With PBEsol, we obtain for Bi$_2$CaO$_6$ (space group Pmn2$_1$) a mean atomic volume of 14.4 Å3/atom.
With LDA, we obtain for ZrTe2 (space group P-3m1) (remark: doubtful: it includes the strain energy of another functional's geometry) an E$_f$ of -0.90 eV per atom. In experiments on it, the formation enthalpy is -294.1 kJ/mol (powder, 298.15 K, fluorine combustion calorimetry).
Calculations on a (100)-oriented surface of CoFe (space group Cmmm) (4.2 Å thin film) with r²SCAN yield an average DOS within approximately ±0.2 eV of the Fermi level of 0.594 states/eV per atom, a DOS spin polarization near E$_F$ of -62.23 % and a maximum site-projected spin moment of 3.152 μB.
With PBEsol, we obtain for CGe$_3$Si$_4$ (space group P$\bar{4}$3m) a mean atomic volume of 17.9 Å3/atom.
With LDA, we obtain for Ge$_\text{Al}$ (site 6 of 6) in Al$_{12}$MoNb$_2$Ta (space group Pmmm) (doped with 8.33% germanium) an average DOS within approximately ±0.4 eV of the Fermi level of 0.409 states/eV per atom.
Calculations on a (010)-oriented surface of CGe$_2$Si$_2$Sn (space group Imm2) (5.8 Å thin film) with PBE yield a γ$_{surf}$ of 0.91 J/m2.
With PET-OMAD-S (machine-learned potential), we obtain for the (311) surface of Pd (space group Fm-3m) (10.5 Å film) a γ$_{surf}$ of 1.83 J/m2. As measured, Pd (fcc, Fm-3m) has a mean surface energy of 2.1 J/m².
With LDA, we obtain for the (11-20) surface of CdMgS2 (space group P3m1) (8.2 Å film) an ionization potential (IP) of 6.65 eV.
With PBE, we obtain for a (100)-oriented surface of Bi$_2$CaMn (space group P4/nmm) (4.5 Å thin film) (remark: not the ground state; doubtful) a DOS spin polarization near E$_F$ of -42.30 %.
With WC, we obtain for rock-salt NbC (space group Fm-3m) (remark: doubtful: it includes the strain energy of another functional's geometry) an E$_f$ of -0.64 eV per atom. In experiments on it, the formation enthalpy is -138.9 kJ/mol (298 K).
With HSE06@PBE, we obtain for a sheet of WMoS4 (space group Pmma) (2 layers) an ionization potential (IP) of 5.56 eV.
With PBEsol, we obtain for a (100)-oriented surface of Pb$_5$Se$_3$Te$_2$ (space group C2/m) (6.4 Å thin film) an electron affinity of 3.91 eV.
Calculations on a (100)-oriented surface of Na$_3$PSe$_4$ (space group P$\bar{4}$2$_1$c) (7.4 Å thin film) with PBE yield a γ$_{surf}$ of 0.20 J/m2.
Calculations on Al$_3$As$_2$P (space group I$\bar{4}$m2) with HSE06@PBE yield a calculated smallest direct gap of 2.524 eV.
With LDA, we obtain for a (11$\bar{2}$0)-oriented surface of CoPd (space group R$\bar{3}$m) (4.0 Å thin film) an average DOS within approximately ±0.2 eV of the Fermi level of 1.823 states/eV per atom, a DOS spin polarization near E$_F$ of -79.37 % and a maximum site-projected spin moment of 2.054 μB.
With r²SCAN+SOC, we obtain for a (11$\bar{2}$0)-oriented surface of AsSbSnZn (space group R3m) (4.3 Å thin film) an ionization potential (IP) of 5.05 eV.
Calculations on the (001) surface of NaMgAs (space group P4/nmm) (21.6 Å film) with PBE yield an average nearest-neighbor distance ⟨d$_{NN}$⟩ of 2.833 Å, a slab thickness between the outermost nuclei of 19.37 Å and a smallest interatomic separation of 2.705 Å.
With LDA, we obtain for a (111)-oriented surface of L12-ordered NiPt$_3$ (9.0 Å thin film) (remark: not the ground state) a magnetization M of 0.29 μB/atom.
Calculations on STeW (space group P$\bar{6}$m2) with PBE+D3(BJ) yield an a-axis lattice constant of 3.312 Å and a lattice parameter c of 12.97 Å.
With PBEsol, we obtain for neutral Vac$_\text{O}$ (5-fold site) in orthorhombic perovskite LaO$_3$Sc (40-atom host supercell) an average outward displacement of the defect's nearest neighbors of 0.026 Å and a maximum host-atom displacement Δr$_{max}$ of 0.064 Å.
With PBE+D3(BJ), we obtain for Sn$_\text{Ga}$ in CuPt-ordered AlAs$_2$Ga (space group R3m) (1/7 substitution) a calculated largest eigenvalue gap in the neighborhood of the Fermi level of 0.681 eV and a calculated E$_{LUMO}$ − E$_{HOMO}$ of 0.000 eV.
With PBEsol, we obtain for MoO$_5$W (space group Amm2) an average DOS within approximately ±0.2 eV of the Fermi level of 0.309 states/eV per atom.
Calculations on a (0001)-oriented surface of AuMg$_3$ (space group P6$_3$/mmc) (17.1 Å thin film) with PBE yield a γ$_{surf}$ of 0.88 J/m2.
Calculations on neutral F$_\text{i}$ in Ba$_2$O$_6$SnZr (space group P4/mmm) (30-atom host supercell) with PBE yield a calculated largest eigenvalue gap in the neighborhood of the Fermi level of 1.270 eV and a calculated E$_{LUMO}$ − E$_{HOMO}$ of 1.270 eV. Experiment gives undoped BaZr0.5Sn0.5O3 (alloy, Pm-3m) a band gap of 4.2 eV (UV-vis diffuse reflectance at room temperature).
Calculations on a sheet of WSSe (space group P-3m1) (1 layer) with r²SCAN+rVV10 yield a calculated band gap of 1.94 eV. In the lab, WSSe (P3m1) shows an optical gap of 1.84 eV (film, 1 layer, photoluminescence band centre).
With HSE03, we obtain for Cd$_5$SSe$_5$Zn (space group Pm) a calculated largest eigenvalue gap in the neighborhood of the Fermi level of 1.310 eV and a calculated E$_{LUMO}$ − E$_{HOMO}$ of 1.310 eV.
Calculations on AsPSe$_{10}$Ti$_2$Tl$_2$ (space group Cm) with PBE yield a calculated band gap of 0.85 eV.
Calculations on GeN$_4$Si$_2$ (space group P2$_1$/m) with PBE0@PBE yield a calculated band gap of 5.82 eV.
Calculations on Mn$_\text{Zn}$ in O$_4$Sb$_2$Zn (space group P4$_2$/mbc) (1/4 substitution) with r²SCAN yield a total magnetization of the cell of 5 μB and a maximum site-projected spin moment of 4.145 μB.
Calculations on neutral Vac$_\text{Si}$ (next to 2 Ge and 2 Si) in GeSi$_2$ (space group Imm2) (germanium-rich, 30 atoms/cell) with SevenNet-0 (machine-learned potential) yield a formation energy of 1.87 eV.
Calculations on Sb$_\text{Sn}$ in IrSn$_2$ (space group Fm$\bar{3}$m) (doped with 12.5% antimony) with PBEsol yield an a-axis lattice constant of 6.344 Å, a mean dopant–neighbour distance over the 4 closest atoms of 2.734 Å and a relative change in mean atomic volume of 0.298 %.
With MACE-MPA-0 (machine-learned potential), we obtain for a (11$\bar{2}$0)-oriented surface of CoNiSi$_4$ (space group R$\bar{3}$m) (7.5 Å thin film) a γ$_{surf}$ of 1.38 J/m2.